LaYAl2O6 [R32], Cd substituting for Al, 1 in 8 by DFT-PBEsol => computed largest spacing between adjacent energy levels near the Fermi level 4.388 eV, computed energy separation between the highest filled and lowest empty states 0.000 eV
PbCdSeS [I-4m2] by DFT (r2SCAN) => density of states within about 0.4 eV of the Fermi energy 0.119 states/eV per atom
HfZr₂Ti₃N₆ [#8] by rev-vdW-DF2 (remark: doubtful: it includes the strain energy of another functional's geometry) => formation enthalpy -1.92 eV/atom
LiYS2 [R-3m], (11-20) surface, 3.9 Å film by DFT-PBEsol => average distance from each atom to its closest neighbor 2.413 Å, vertical distance between the film's topmost and bottommost nuclei 2.081 Å, smallest interatomic separation 2.372 Å
InAl₂P₂As [#44], (100) face, thickness t = 8.0 Å by DFT-PBE => ionization potential 5.54 eV
HfPt2Se5Te [Cm] by DFT-PBEsol => formation enthalpy -0.62 eV/atom
AlAs [#36] by PET-OMat-S (machine-learned potential) => V/N 23.6 Å3/atom; vs measured: AlAs (F-43m): volume = 22.67 Å³/atom (diffraction)
CoAg [#166], (11-20) face, thickness t = 6.7 Å by DFT-PBE => total magnetic moment per atom 0.88 μB per atom